First-principles data

InGe [P4/mmm] was studied in AM05, where its mean atomic volume equals 22.1 Å³ per atom. Within hybrid DFT (HSE06), trigonal titania [P3221] (remark: doubtful: it includes the strain energy of another functional's geometry) is found to have a ΔE_f of -3.19 eV per atom. Experiment gives TiO2 (phase not stated) a formation enthalpy of -939.7 kJ/mol (298.15 K). rhombohedral In3Ga2As2P3 [R3m] was studied in DFT (PBEsol), where its mean atomic volume equals 24.3 Å³ per atom. tetragonal Nb2Ag [I4/mcm] was studied in DFT (PBEsol), where its mean atomic volume equals 17.8 Å³ per atom. Ca2Mg2AsSe2Cl [Imm2] was studied in DFT (r2SCAN) (remark: without LO-TO splitting), where its ω_max(Γ) equals 288 1/cm. Within DFT (LDA), SrCu2In2 [I4/mmm] is found to have a density of electronic states g(E) within roughly 0.2 eV on either side of the Fermi level of 0.486 states/eV per atom. tetragonal Mg6AuZn [I4/mmm] was studied in PET-OMat-S (machine-learned potential), where its isotropic shear modulus μ (Hill approximation) equals 20.52 GPa, its Hill Young's modulus E_H equals 53.10 GPa, its C11 equals 83.95 GPa, its C12 equals 15.16 GPa, its C13 equals 37.28 GPa and its C33 equals 45.38 GPa. Within MACE-MPA-0 (machine-learned potential), monoclinic Rh3Pt6ZnCd2 [C2/m] is found to have a mean atomic volume of 15.5 Å³ per atom. cubic elemental silicon [Ia-3] (+1.5% biaxial strain parallel to (110), zero out-of-plane strain) was studied in spline MEAM (force field) (remark: without LO-TO splitting), where its ω_max(Γ) equals 529 1/cm. As measured, unstrained Si (diamond cubic, Fd-3m) has a highest zone-centre phonon of 520 cm⁻¹ (single crystal, micro-Raman). tetragonal BaZnAgGe2 [I-4m2] was studied in DFT (PBEsol), where its minimum optical phonon frequency ω_min at the Γ point (imaginary modes negative) equals 43.83 1/cm, its phonon-limited in-plane resistivity ρ_ab at 300 K equals 25.10 micro-ohm cm, its c-axis ρ_e-ph at 300 K equals 26.09 micro-ohm cm, its λ_ep equals 0.493 and its mean free path of electrons at 300 K equals 8.146 nm. W8Hg [I4/mmm] (+3.6% uniaxial strain along [001], other dimensions held) was studied in DFT (PBEsol), where its minimum optical phonon frequency ω_min at the Γ point (imaginary modes negative) equals 63.23 1/cm. Within LMBJ, SrCaSbI [R3m] is found to have a directional harmonic mean hole mass ⟨1/m_h*⟩⁻¹ of 0.694 m_0. rhombohedral TaW2B6 [R-3m] (-1% [11-20] uniaxial strain) was studied in DFT (r2SCAN), where its mean atomic volume equals 8.9 Å³ per atom. Within vdW-DF3-opt2, trigonal CaInGeH [P3m1] is found to have a computed lowest direct band-gap energy E_dir of 1.051 eV. monoclinic Sn4PbGeSi2 [Cm] (biaxially strained by +3% in the (001) plane) was studied in HSEsol, where its computed E_g equals 0.00 eV. monoclinic Na2AcLaSe4 [P2/m] was studied in SevenNet-0 (machine-learned potential), where its mean atomic volume equals 30.1 Å³ per atom. Within B1WC, ThOHI [R-3m] is found to have a computed lowest direct band-gap energy E_dir of 4.286 eV. orthorhombic gallium(I) chloride [Cmcm] (+1.6% [001] uniaxial strain) was studied in DFT (LDA) (remark: doubtful: it relaxed to a cell whose proportions differ from the given one's by over 8%), where its strain-induced change in total energy equals 1.381 meV per atom and its applied uniaxial stress (σ > 0 for tension) equals 1.115 GPa. Within optB88-vdW, Hf3NbN3 [R3m] is found to have a computed E_g of 0.00 eV. Within DFT (PBEsol), monoclinic ScGaAl2N4 [Pm] (biaxially strained by -1% in the (100) plane) is found to have a mean atomic volume of 11.4 Å³ per atom. Within DFT (PBEsol), monoclinic Ca4TeSBr2 [P2/m] is found to have a computed E_g of 0.00 eV. tetragonal ordered Rb0.5K1.5S [P-4m2] was studied in DFT (PBEsol), where its C13 equals 12.19 GPa, its C33 equals 35.06 GPa, its C44 equals 7.91 GPa, its ν_H equals 0.298, its polycrystalline longitudinal elastic wave velocity v_l equals 3.841 km/s and its transverse wave speed c_T in a polycrystalline solid equals 2.059 km/s. Within hybrid DFT (HSE06), tetragonal Al2GeSe [I-42d] is found to have a computed E_g of 1.81 eV. Within HISS, rhombohedral Cd4ZnS4Se [R3m] is found to have a computed lowest direct band-gap energy E_dir of 2.544 eV. Within WC, cubic Na3AuO [Pm-3m] is found to have a ΔE_f of -0.84 eV per atom. orthorhombic ordered Ge0.4Si0.6 [Imma] was studied in PET-OMAD-S (machine-learned potential), where its isotropic shear modulus μ (Hill approximation) equals 46.17 GPa, its Hill Young's modulus E_H equals 115.9 GPa, its ν_H equals 0.256, its empirical Vickers hardness estimate equals 6.971 GPa, its polycrystalline longitudinal elastic wave velocity v_l equals 6.220 km/s and its transverse wave speed c_T in a polycrystalline solid equals 3.563 km/s. Within HSE12s, orthorhombic Sr2Ag2Al [Immm] is found to have a density of electronic states g(E) within roughly 0.2 eV on either side of the Fermi level of 0.453 states/eV per atom. orthorhombic ordered CaSe0.25Te0.75 [Cmmm] (+1.5% [010] uniaxial strain) was studied in MN15-L, where its computed lowest direct band-gap energy E_dir equals 1.910 eV. La2Zr2BiPb [Imma] was studied in rev-vdW-DF2 (remark: doubtful: it includes the strain energy of another functional's geometry), where its energy of mixing ΔE_mix (reference states: LaZrBi and LaZrPb, both in space group P4/nmm) equals -3.535 meV per atom. Within DFT (PBEsol), tetragonal CaAg3Ga [I4mm] (in the unit cell of BaAg3Ga) is found to have an avg. NN distance r_NN of 2.754 Å and a mean Ca-site bond distance (CN = 18) of 3.574 Å. tetragonal MgHfN2 [I41/amd] was studied in hybrid DFT (HSE06), where its ΔE_f equals -1.54 eV per atom. Within HSE06+D3(BJ), trigonal HfPt2S5Se [P3m1] is found to have a ΔE_f of -0.92 eV per atom.